DFT (LDA) predicts that tetragonal molybdenum monoboride ([001] axis strained uniaxially by -4.5%) has a theoretical energy gap of 0.00 eV. Experimentally, unstrained MoB (α, I41/amd) has a band gap of 0 eV (metallic, no gap). DFT (r2SCAN) predicts that orthorhombic CS2 (carbon disulfide) (Cmce, No. 64) (+4.5% biaxial strain parallel to (010)) has a theoretical energy gap of 3.64 eV. HSE12s+SOC predicts that Sr4Au3Sb (I4/mmm) (+1% biaxial strain in the (001) plane) has a theoretical energy gap of 0.00 eV. DFT (r2SCAN) predicts that trigonal Zn2MgO3 (P-3m1, No. 164) has a theoretical energy gap of 2.22 eV. Measurements on Zn2MgO3 (alloy, P63mc) find a band gap of 3.99 eV (film, optical transmission). HSEsol predicts that Os2Sb2TeS (P-1) (-3.6% uniaxial strain along [010]) has a theoretical energy gap of 1.23 eV. B3LYP gives trigonal SnTi2S6 (P-3m1, No. 164) a theoretical energy gap of 1.41 eV. HSE12 predicts that trigonal MoW2NbS8 (P3m1, No. 156) ([1-100] axis strained uniaxially by -1.2%) has a theoretical energy gap of 0.00 eV. hybrid DFT (HSE06) predicts that hexagonal Fe2SrO6 (P63/mcm, No. 193) (remark: not the ground state) has a theoretical energy gap of 2.29 eV. HSE06+D3(BJ) gives RbVOI4 (C2/m) a theoretical energy gap of 0.00 eV. DFT-PBEsol predicts that TiAgCuAl (F-43m) has a theoretical energy gap of 0.00 eV. hybrid DFT (HSE06) predicts that triclinic Sr10N4SeS3 (P1, No. 1) (-1% biaxial strain parallel to (010)) has a theoretical energy gap of 1.64 eV. hybrid DFT (HSE06) predicts that Sn4CSi3 (Amm2) (-1% biaxial strain in the (001) plane) has a theoretical energy gap of 0.00 eV. hybrid DFT (HSE06) predicts that tetragonal AuTl5O2Se (P4/mmm, No. 123) (in the Cs5AuO2Se lattice) has a theoretical energy gap of 0.78 eV. HSE06+D3(BJ) gives perovskite cesium calcium hydride (Pm-3m, No. 221) a theoretical energy gap of 4.32 eV. HISS predicts that tetragonal PoCl2 (P4/mmm, No. 123) (Pmmm initial structure) has a theoretical energy gap of 0.00 eV. DFT (LDA) gives hexagonal Au2Sb3 (P63/mmc, No. 194) a theoretical energy gap of 0.00 eV.